* orthorhombic BTO, uniaxially strained by +1.5% along [001]: PBEsol E_strained − E_unstrained 1.317 meV atom⁻¹, uniaxial stress σ (positive in tension) 2.431 GPa
* Mg5ZnO6 in No. 12: LDA computed lowest direct band-gap energy E_dir 3.527 eV
* Sc4InN5 in No. 12: WC (remark: doubtful: it includes the strain energy of another functional's geometry) heat of formation -1.84 eV/atom
* CdZnTe2 in No. 115, -1.5% axial strain along [100] at fixed cross-section: PBE E_strained − E_unstrained 1.391 meV atom⁻¹, uniaxial stress σ (positive in tension) -0.929 GPa
* AlSc4N5 in I4/m: PBEsol average volume per atom 10.7 Å³/atom
* cuprous fluoride in No. 194: PBEsol average Fermi velocity 1.526 10⁵ m/s
* rock-salt indium(III) nitride in No. 225: GFN1-xTB (tight binding) average volume per atom 14.3 Å³/atom; vs lab value: InN (P63mc): volume 15.39 Å³/atom (diffraction)
* layered perovskite La2Ag2Ti3O10, at 7.5 gigapascals: SCAN computed energy band gap 1.47 eV
* SrCa3Zn2As4 in No. 38: PBEsol computed energy band gap 0.22 eV
* Zn3InScO6 in No. 160: PBE harmonic mean of the directional hole effective masses 1.489 m_0
* Na3Li3As2 in No. 156: PET-MAD-S 1.6 (machine-learned potential) heat of formation -0.62 eV/atom
* InAuSb2 in R3m: PET-OMat-S (machine-learned potential) average volume per atom 32.9 Å³/atom
* half-Heusler MgAuSn in No. 216, at 3 gigapascals: PET-MAD-S 1.6 (machine-learned potential) (remark: without LO-TO splitting) highest-frequency Γ mode without LO–TO splitting 230 cm-1
* TaNb3N4 in No. 5, C2 chemical order, 50% hetero-pairs: PBEsol a-axis lattice constant 6.428 Å, b 5.079 Å, unit-cell edge length c 5.863 Å, density ρ 10.05 g/cc, mean nearest-neighbour distance 2.210 Å
* W2Rh3Co3 in No. 38: TPSS N(E) within ~0.2 eV of EF 0.552 states/eV per atom, spin polarisation near the Fermi level -16.98 %, maximum local spin moment 0.755 μ_B
* Mn2HgSi in P4/mmm: PET-OMat-S (machine-learned potential) (remark: without LO-TO splitting) highest-frequency Γ mode without LO–TO splitting 313 cm-1
* In2AlSb3 in No. 119, lattice fixed to that of In2GaSb3: r2SCAN computed energy band gap 0.74 eV
* MgZnNF in No. 187, -1% biaxial strain parallel to (0001): PBEsol lowest Γ-point phonon frequency excluding acoustic modes (imaginary reported as negative) 135.8 cm-1
* FeOCl-type zirconium nitride bromide: MACE-MPA-0+D3(BJ) (machine-learned potential) average volume per atom 21.1 Å³/atom; vs lab value: volume 21.37 Å³/atom (diffraction)
* CaZn2Cu3 in Cmmm, -3% uniaxial strain along [100]: SevenNet-0 (machine-learned potential) E_strained − E_unstrained 2.472 meV atom⁻¹, uniaxial stress σ (positive in tension) -1.748 GPa
* ferberite (iron(II) tungstate) in No. 13, magnetic moments reversed on every other (001) plane: r2SCAN net spin moment 0.00 μB/atom
* HfNiSi4 in No. 166: LDA (remark: doubtful: it includes the strain energy of another functional's geometry) heat of formation -0.43 eV/atom
* Ge5SiN8 in No. 82, +3% (001) biaxial strain, out-of-plane dimension fixed: LDA computed lowest direct band-gap energy E_dir 1.276 eV
* ramsdellite titania in No. 62: PBE conduction-band effective mass 2.40 m_0; vs lab value: TiO2 (anatase, I41/amd): electron mass 1 m_e (approximate)
* KLiTe2 in No. 194, at 0.5 gigapascals: PBE+D4 average volume per atom 32.8 Å³/atom
* MgCd2MnS4 in Pm, +3.6% shear strain between [100] and [001]: PBEsol mean nearest-neighbour distance 2.433 Å, shortest bond length from Cd to its first coordination sphere 2.506 Å, distance from Cd to its farthest first-shell neighbor 2.525 Å
* Co3Cu2 in No. 156, +2% biaxial strain parallel to (0001): AM05 computed energy band gap 0.00 eV
* Mg2Cd2HgSe5 in No. 156, +3% (11-20) biaxial strain, out-of-plane dimension fixed: PBE (remark: doubtful: the gap is so narrow that the bands may be crossed or inverted) computed lowest direct band-gap energy E_dir 0.132 eV
* Al2PAs in No. 160, -1% biaxial strain parallel to (0001): SevenNet-l3i5 (machine-learned potential) average volume per atom 21.7 Å³/atom
* ilmenite-type zinc metatitanate, +2.4% (11-20) biaxial strain, out-of-plane dimension fixed: PBEsol E_strained − E_unstrained 13.05 meV atom⁻¹, mean in-plane stress (negative in compression) 8.793 GPa
* BaTiGe in No. 129, +0.8% biaxial strain parallel to (001): r2SCAN εzz (z normal to the (001) plane) -0.439 %
* KNaNiF4 in Fmm2, at 5 GPa: LDA maximum local spin moment 1.499 μ_B